Calculated properties

CaPbSn2Te4 (P2/m) / hybrid DFT (HSE06) / computed E_gap 0.9 eV
RhAl5 (P4/mmm) / DFT (LDA) / computed E_gap 0.0 eV
IrIn2 (Fddd, No. 70), -3% (001) biaxial strain / DFT (r2SCAN) / longest In–neighbour distance in the first coordination sphere 3.128 Å / relative change in the (001) interplanar spacing 2.497 %
ScAgZn6 (Cmmm, No. 65), Cmmm ordered phase / SG4 / electronic DOS in a window of about ±0.4 eV centered on the Fermi energy 0.427 states/eV per atom
body-centered cubic Ag3PO4, +0.75% (001) biaxial strain / DFT-PBEsol / strong optical absorption onset E_onset at 10 μm⁻¹ 3.573 eV / reflectance at 589 nm 15.43 % / 589 nm refractive index 2.274 / extinction coefficient k at 589 nm 0.188 / 193 nm refractive index 1.804 / extinction coefficient k at 193 nm 0.969 [measured: unstrained Ag3PO4 (P-43n): refractive index = 1.975 (powder, at 589 nm, grain immersion in index oils)]
C4H12Cl2CoN20 (P4nc, No. 104), under an applied pressure of 4 GPa / r2SCAN+rVV10 / net magnetization 0.0 Bohr magnetons per atom
CoNi7 (P-6m2) / PET-OMat-S (machine-learned potential) (remark: without LO-TO splitting) / ω_max(Γ) 290 cm⁻¹
Hf5TiRh8In2 (P2/m), +2.4% biaxial strain in the (100) plane / DFT-PBEsol / electronic DOS in a window of about ±0.4 eV centered on the Fermi energy 0.679 states/eV per atom / strain-induced change in total energy 14.27 meV per atom / mean in-plane stress σ_∥ (positive = tensile) 5.543 GPa
Y3TiN (Pm-3m, No. 221) / PET-OMat-S (machine-learned potential) (remark: without LO-TO splitting) / ω_max(Γ) 327 cm⁻¹
CaPd2Sn2 (I4/mmm) / DFT (r2SCAN) / electronic DOS in a window of about ±0.2 eV centered on the Fermi energy 0.475 states/eV per atom
chalcopyrite ZnSnAs2, -1.5% (001) biaxial strain / DFT (r2SCAN) / V/N 25 Å³/atom [measured: unstrained ZnSnAs2 (I-42d): volume = 25.04 Å³/atom (diffraction)]
Sr2Cu2Al (R-3m, No. 166), +2.4% (0001) biaxial strain / optB88-vdW / electronic DOS in a window of about ±0.2 eV centered on the Fermi energy 0.678 states/eV per atom
CrNi3Te4 (R3m, No. 160), all spins aligned parallel / DFT (r2SCAN) / electronic DOS in a window of about ±0.4 eV centered on the Fermi energy 0.708 states/eV per atom / DOS spin polarization near E_F 1.36 % / maximum spin magnetic moment on a single atom 2.647 μ_B
MgCdHg2Se4 (Fmm2, No. 42) / PBEsol+D3 / computed E_gap 0.3 eV
Y4HfRh5 (P4/mmm), +1.5% uniaxial strain along [001] / DFT-PBEsol / electronic DOS in a window of about ±0.2 eV centered on the Fermi energy 0.481 states/eV per atom
SrAg3Ga2 (P6/mmm, No. 191) / DFT-PBEsol / enthalpy of formation -0.3 eV atom⁻¹